Simulation summary

ZnInAsTe (Pmn21, orthorhombic) by r2SCAN -> theoretical lowest direct bandgap 0.81 eV
Cd2B2O5 (P-1, triclinic) by HSE06 -> theoretical lowest direct bandgap 4.34 eV, theoretical electronic band gap E_g with SOC included 4.31 eV, density 5.10 g cm⁻³, decomposition energy ΔE_d (compound minus competing phases) -3 meV atom⁻¹
ordered In0.75Al0.25P (P-43m, cubic) by HSE06 -> theoretical lowest direct bandgap 2.07 eV; vs experiment: In0.75Al0.25P (alloy, P63mc): band gap 2.05 eV (nanostructure, 300 K, cathodoluminescence)
ZnBeO2 (I-42d) by HSE06 -> theoretical lowest direct bandgap 4.61 eV, density 4.91 g cm⁻³, decomposition energy ΔE_d (compound minus competing phases) 55 meV atom⁻¹
Y2TeS2 (P-3m1, trigonal) by HSE06+D3 -> theoretical lowest direct bandgap 2.78 eV, theoretical electronic band gap E_g with SOC included 2.28 eV, density 4.86 g cm⁻³, decomposition energy ΔE_d (compound minus competing phases) 33 meV atom⁻¹
CdAlSbSe (R3m, rhombohedral) by HSE06 -> theoretical lowest direct bandgap 1.23 eV, theoretical electronic band gap E_g with SOC included 1.02 eV, density 4.86 g cm⁻³, decomposition energy ΔE_d (compound minus competing phases) -28 meV atom⁻¹
MgCdTeSe (R3m, rhombohedral) by r2SCAN+rVV10 -> theoretical lowest direct bandgap 1.50 eV
ordered Hf0.75Zr0.25O2 (P1, triclinic) by HSE06 -> theoretical lowest direct bandgap 5.57 eV, theoretical electronic band gap E_g with SOC included 5.51 eV